Calculated properties

PBEsol run on gamma-H2CdO2, under biaxial strain of +2% in the (001) plane finished: calculated band gap Eg = 1.61 eV; vs lab value: H2CdO2 (P-3m1): band gap = 4.45 eV (nanostructure, 40 nm, optical absorption)
r2SCAN run on AlInS2 (R-3m, No. 166) finished: cell volume per atom = 20.4 Å³/atom
LDA run on TaNbPt3 (Cmcm, No. 63) (remark: doubtful) finished: density of states within about 0.2 eV of the Fermi energy = 0.615 states/eV per atom
HSE06 run on lithium metastannate (Cmmm, No. 65), under uniaxial strain of +2.4% in the [100] direction finished: wavenumber of the lowest-lying optical phonon at the Brillouin zone centre (negative if imaginary) = 227.4 1/cm